- hexagonal Li<sub>2</sub>AuP (P6<sub>3</sub>/mmc, #194): DFT (LDA) computed energy band gap 0.00 eV
- tetragonal CoNiAl<sub>2</sub> (P4/mmm, #123), (110) biaxial strain, ε = -2.4%: DFT-PBEsol computed energy band gap 0.00 eV
- rhombohedral Bi<sub>2</sub>TeI (R-3m, #166), (0001) biaxial strain, ε = -2.4%: HSE06+D3(BJ) (remark: doubtful: the step to a band edge, which was taken from another method's bands, may not hold here) computed energy band gap 0.30 eV
- CuAl2O2S2 (Imma), +1% uniaxial strain along [010]: DFT-PBE computed energy band gap 0.00 eV
- α-PbF<sub>2</sub>, (001) biaxial strain, ε = +1.2%: PBE0@PBE computed energy band gap 6.28 eV; vs measured: unstrained PbF2 (Fm-3m): band gap = 5.84 eV (298 K, reflectance)
- Al3GaO6 (Cm), +3% biaxial strain in the (010) plane: HSE06@PBE computed energy band gap 5.00 eV; vs measured: Al3GaO6 (alloy, R-3c): band gap = 7.88 eV (film, XPS energy-loss onset)
- tetragonal ordered Sn<sub>0.25</sub>Ge<sub>0.75</sub> (P-4m2, #115), (110) biaxial strain, ε = +2%: DFT (r2SCAN) computed energy band gap 0.00 eV
- orthorhombic Si<sub>2</sub>GeO<sub>6</sub> (C222, #21), +0.8% [100] uniaxial strain: HSE06@PBE computed energy band gap 6.57 eV
- tetragonal ordered In<sub>0.5</sub>Al<sub>0.5</sub>Sb (P-4m2, #115), at 2 gigapascals: DFT-PBEsol computed energy band gap 0.73 eV
- rhombohedral NiAl<sub>6</sub> (R-3m, #166): DFT-PBEsol computed energy band gap 0.00 eV
- Y4BiAsO4 (C2/m): MS2 computed energy band gap 0.00 eV
- cubic RbSe<sub>4</sub>I (F-43m, #216): DFT (r2SCAN) computed energy band gap 0.00 eV